DFT results

* GaAl2As2Sb [I-4m2], +0.75% uniaxial strain along [100]: HSE06 computed smallest direct gap 1.665 eV
* Cd₂Hg₂SSeTe₂ [Cmm2, no. 35]: sX-LDA computed smallest direct gap 0.312 eV
* ZnGeP2 [P-4m2], +2% biaxial strain in the (001) plane: mBJ computed smallest direct gap 0.945 eV [measured: unstrained ZnGeP2 (chalcopyrite, I-42d): smallest direct gap 2.34 eV (298 K, at Gamma)]
* BiGaSe₃ [R3m, no. 160]: HSE06+D3(BJ) computed smallest direct gap 0.981 eV
* SSn [Cmc2₁, no. 36], at 4 GPa: PBE0 computed smallest direct gap 1.710 eV [measured: SSn (alpha-SSn, orthorhombic Pnma) at ambient pressure: smallest direct gap 1.3 eV (single crystal, 300 K, spectroscopic ellipsometry)]
* CuKS [P6₃/mmc, no. 194]: DD-r2SCANH computed smallest direct gap 1.634 eV
* Cu3TaS2Te2 [Cmm2], +1.5% uniaxial strain along [010]: HSE06 computed smallest direct gap 2.552 eV
* K₂O₇SrTa₂ [I4/mmm, no. 139], at 9 GPa: AK13 computed smallest direct gap 3.058 eV
* Ca2V2O7 [P-1]: HSE06 computed smallest direct gap 4.563 eV [measured: band gap 2.67 eV (powder, UV-visible absorption edge)]
* FSeY [P6₃/mmc, no. 194]: GW (G0W0 from r2SCAN) computed smallest direct gap 3.209 eV
* α-rhombohedral B, (0001)-plane biaxial strain: +2.4%: HSE06 computed smallest direct gap 3.010 eV [measured: B (amorphous): smallest direct gap 2.08 eV (298 K, onset of direct absorption, tentative assignment, 0.37 um film, optical absorption)]
* sphalerite SeZn: WC computed smallest direct gap 1.137 eV [measured: band gap 2.7 eV (bulk)]
* CsF₅GaRb [Pmmm, no. 47]: LDA computed smallest direct gap 5.843 eV
* Ag2SnTeO6 [R3]: HSE06 computed smallest direct gap 1.933 eV
* Na5CuSbAs [R3m]: HSE06 computed smallest direct gap 1.162 eV
* O₄SiTi [I4̄, no. 82], (001) plane strained biaxially by +3%, remaining dimensions unchanged: PBEsol computed smallest direct gap 3.995 eV
* Be₅STe₄ [R3m, no. 160], (101̄0)-plane biaxial strain: -1%: PBEsol computed smallest direct gap 1.803 eV
* FNaPbTe [P4/nmm, no. 129], at 6 GPa: WC computed smallest direct gap 1.417 eV
* Al₂O₆W [P3̄1m, no. 162], (0001)-plane biaxial strain: -3.6%: HSE06 computed smallest direct gap 4.503 eV
* AlK₃P₂ [Ibam, no. 72], (001)-plane biaxial strain: +2.4%: HSE06 computed smallest direct gap 1.405 eV
* As₂SSe₂ [R3̄m, no. 166]: r2SCAN+D3(BJ) computed smallest direct gap 0.623 eV
* wurtzite GaSb [P63mc]: HSE06 computed smallest direct gap 0.750 eV [measured: GaSb (P63mc): band gap 0.84 eV (nanostructure, monochromated valence EELS onset)]
* BrSbZn₂ [I4̄2d, no. 122]: PBEsol+U computed smallest direct gap 1.047 eV
* CdBe2S3 [I-4m2]: PBEsol computed smallest direct gap 2.597 eV